Computed values

Q: What does r2SCAN+rVV10 give for tetragonal copper(I) selenide (Cu2Se) (P4_12_12)?
A: The V/N is 16.4 Å^3/atom.
When Cu2Se (F-43m) is measured, the volume is 16.60 Å³/atom (diffraction).

Q: What does DFT-r2SCAN give for monoclinic Cr2Cu5Ga3 (P2_1/m)?
A: The V/N is 13.0 Å^3/atom.

Task: estimate the r2SCAN+rVV10 result for SiTeSe (P42/nmc).
Answer: V/N 29.3 Å^3/atom

Task: estimate the r2SCAN+rVV10 result for tetragonal Cr6HfTe (P4/mmm).
Answer: V/N 15.4 Å^3/atom

Q: What does DFT-r2SCAN give for LiSrCuO2 (Cm)?
A: The V/N is 13.8 Å^3/atom.

Q: What does DFT-r2SCAN give for orthorhombic CuGaP2Sr (Imma)?
A: The V/N is 19.4 Å^3/atom.

Task: estimate the DFT-r2SCAN result for monoclinic Fe3Sc2Si3 (P2_1/m).
Answer: V/N 14.7 Å^3/atom

Q: What does DFT-r2SCAN give for tetragonal Co4Zn5 (I4/mmm)?
A: The V/N is 12.3 Å^3/atom.

Q: What does DFT-r2SCAN give for Fe4ZrO8 (C2)?
A: The V/N is 11.3 Å^3/atom.

Q: What does DFT-r2SCAN give for monoclinic Al3Au2Si5 (P2/c)?
A: The V/N is 19.2 Å^3/atom.

Task: estimate the r2SCAN+rVV10 result for BiRhRuO6 (P-31m).
Answer: V/N 12.5 Å^3/atom

Task: estimate the r2SCAN+U+rVV10 result for GaSb3O6 (P21/c) (no spin).
Answer: V/N 14.6 Å^3/atom